Simulation summary

Q: What does r²SCAN give for Nb1 O6 Pb2 Sc1 (space group Pmm2, orthorhombic) (+1.6% uniaxial strain along [010], other dimensions held) (remark: doubtful)?
A: The smallest first-neighbour distance of niobium is 1.811 Å.

Q: What does PET-OMAD-S (machine-learned potential) give for Mg1 S2 Te2 Zn3 (space group P3m1, trigonal) (remark: without LO-TO splitting)?
A: The highest phonon wavenumber at q = 0 (without LO–TO splitting) is 343 cm^-1.

Task: estimate the PBEsol result for Rb4ZrSe4 (space group P-43m) (+2% biaxial strain in the (110) plane, other dimensions held).
Answer: mean nearest-neighbour distance 2.958 Å, smallest first-neighbour distance of zirconium 2.533 Å and largest Zr–ligand distance in the first coordination shell 2.534 Å

Task: estimate the LDA result for O8 Ti3 V1 (space group C222, orthorhombic) (remark: doubtful).
Answer: D(E) averaged from about 0.4 eV below to about 0.4 eV above EF 0.300 states/eV per atom and DOS spin polarization near EF 75.88 %

Task: estimate the PBE result for MgO (space group P42/mnm).
Answer: orientationally averaged effective hole mass (harmonic average) 2.007 m_0

Q: What does SevenNet-l3i5 (machine-learned potential) give for Co2NiCu2Al5 (space group P4mm) (-1.5% biaxial strain in the (001) plane)?
A: The strain-induced change in total energy is 1.823 meV atom⁻¹ and the average in-plane stress (tensile positive) is -1.607 GPa.

Task: estimate the PBE result for Ca1 Cu2 O2 (space group I41/amd, tetragonal) (+1.5% shear strain between [110] and [001]).
Answer: calculated band-gap energy 1.52 eV

Task: estimate the PET-OMat-S (machine-learned potential) result for Fe3 Lu2 Si5 (space group Ibam, orthorhombic).
Answer: Voigt–Reuss–Hill shear modulus 101.1 GPa, Young's modulus (Voigt–Reuss–Hill average) 250.0 GPa, νH 0.236, aggregate compressional wave velocity VP 6.197 km s⁻¹, aggregate shear-wave velocity VS 3.643 km s⁻¹ and ΘD (elastic) 494.8 K
In the lab, Fe3 Lu2 Si5 (tetragonal Fe3 Lu2 Si5 type, P4/mnc) shows a Debye temperature of 408 K (ceramic, calorimetric, specific heat).